Simulation summary

Within SevenNet-0 (machine-learned potential), FeBi₂SnO₆ [P2₁/c] is found to have a V/N of 13.4 Å³ per atom. Within r2SCAN, Al₃In₂As₂Sb₃ [Cm] is found to have a V/N of 28.9 Å³ per atom. RhPoBr [C2/m] was studied in r²SCAN+D3(BJ), where its V/N equals 25.9 Å³ per atom. Within PBEsol, RhCu₄Al₅ [P4/m] is found to have a V/N of 12.9 Å³ per atom. Within PBEsol, BaPdSiGe₂ [I4mm] is found to have a V/N of 20.4 Å³ per atom. Within MACE-MPA-0 (machine-learned potential), Mg₂Rh₂Si [P4/mbm] is found to have a V/N of 16.1 Å³ per atom. Experiment gives Cs3AuGe4 (Pmmn) a volume of 35.69 Å³/atom (diffraction). Within PBEsol, Cs₃AuGe₄ [Pmmn] is found to have a V/N of 35.1 Å³ per atom. Within PBEsol, Nb₂VIr₅ [Amm2] is found to have a V/N of 14.6 Å³ per atom. ordered Zn₀.₂₅Hg₀.₇₅Se [Cm] was studied in Stillinger-Weber (force field), where its V/N equals 26.7 Å³ per atom. When InP (F-43m) is measured, the volume is 25.27 Å³/atom (diffraction). rocksalt InP was studied in GFN1-xTB (tight binding), where its V/N equals 20.0 Å³ per atom. Within r2SCAN, Cs2NiBr5 [I4mm] is found to have a V/N of 37.9 Å³ per atom. La₂Cu₅PdAl [Cm] was studied in PBEsol, where its V/N equals 17.1 Å³ per atom. Within GFN1-xTB (tight binding), Nb16CuPt [Cmmm] is found to have a V/N of 18.5 Å³ per atom. Within HSE06, BiSb₃Si₆S₁₈ [P3] is found to have a V/N of 27.3 Å³ per atom. Within r²SCAN+D3(BJ), TaNi₂S₃ [P2₁/m] is found to have a V/N of 16.8 Å³ per atom. Ni₅Si₂ [Cccm] was studied in r²SCAN+rVV10, where its V/N equals 10.7 Å³ per atom. TiPtCuAl [F4̄3m] was studied in r2SCAN, where its V/N equals 14.3 Å³ per atom. Ca₂Ni₆CuAg₃ [Imm2] was studied in PBEsol, where its V/N equals 15.1 Å³ per atom. Within LDA, InGaAlTe₄ [I4̄] is found to have a V/N of 31.0 Å³ per atom. As measured, Cs2TlCl5 (Pnma) has a volume of 32.49 Å³/atom (diffraction). Cs₂TlCl₅ [I4mm] was studied in r2SCAN, where its V/N equals 37.2 Å³ per atom. Within r2SCAN, Y₂C₃N₆ [R3̄c] is found to have a V/N of 16.2 Å³ per atom. Within rVV10, CoAlCl₆ [C2] is found to have a V/N of 21.4 Å³ per atom. Within LDA, MgSc₂Pt₂ [P4/mbm] is found to have a V/N of 18.1 Å³ per atom. Ta₃Ru₄Ga [C2/m] was studied in PBEsol, where its V/N equals 14.9 Å³ per atom.